DFT results

Formula & Space group & Case & Theory & Remark & Result & observed \\
\hline
CdZnSeTe & R3m & -1.2% biaxial strain in the (10-10) plane & DFT-PBE & without LO-TO splitting & ω_max(Γ) 201 cm-1 & - \\
TaWMo2Se8 & P-6m2 & - & PBE+D3(BJ) & - & calculated band gap 0.00 eV & - \\
Ni6LiSi4 & R-3m & - & DFT-PBE & - & formation energy per atom -0.49 eV atom⁻¹ & - \\
cinnabar mercury(II) telluride & - & - & DFT-r2SCAN & without LO-TO splitting & ω_max(Γ) 176 cm-1 & HgTe (zinc blende, F-43m): highest zone-centre phonon 116 cm⁻¹ (film, 1.5 K, resonant Raman scattering) \\